Computed values

B1 BrRb, at 3 GPa by revTPSS => calculated band gap 5.1 eV [expt.: BrRb (Fm-3m) at ambient pressure: band gap 7.7 eV (single crystal)]
Br3CsMg (space group P6_3/mmc, no. 194) by GGA-PBE => calculated band gap 4.0 eV
InO4Sb3Se2 (space group Amm2, no. 38) by GGA-PBE => calculated band gap 0.0 eV
face-centered cubic Pd, -3% biaxial strain in the (110) plane, other dimensions held by r²SCAN => calculated band gap 0.0 eV [expt.: unstrained Pd (Fm-3m): band gap 0 eV (a metal, no gap)]
BiSbSe3 (space group C2, no. 5) by HSE06 => calculated band gap 0.9 eV
AgAl5 (space group Pmmn), at 1.5 GPa by PBEsol+D3(BJ) => calculated band gap 0.0 eV
Rh2O3(II)-type In2O3, +1.5% biaxial strain in the (001) plane by PBE0@PBE => calculated band gap 3.0 eV [expt.: unstrained In2O3 (Ia-3): band gap 2.62 eV (single crystal, indirect forbidden transition, optical absorption)]
LaLiO6Ti2 (space group I-42m, no. 121), at 1.5 GPa by RPBE => calculated band gap 2.0 eV
AsNa4P3Zn4 (space group P-43m, no. 215) by HSE06@PBE => calculated band gap 1.0 eV
Ag2NiSn (space group Pm, no. 6), +2.4% biaxial strain in the (001) plane by GGA-PBE => calculated band gap 0.0 eV
PbFI, sheet, -1.5% biaxial strain in its plane by GGA-PBEsol => calculated band gap 2.3 eV
MgPbS2 (space group P-4m2) by TPSS => calculated band gap 1.2 eV
B5P3As2 (space group R3m), +3% uniaxial strain along [0001] by GGA-PBEsol => calculated band gap 0.8 eV
GaAlSb2 (space group R3m) by HSE06@PBE => calculated band gap 0.6 eV
CoWP (space group Pnma), +2.4% shear strain between [010] and [001] by GGA-PBEsol => calculated band gap 0.0 eV
GeMgN2 (space group R3m, no. 160) by GW (G0W0 from PBE) => calculated band gap 1.3 eV [expt.: GeMgN2 (Pna21): band gap 4.28 eV (film, optical transmittance)]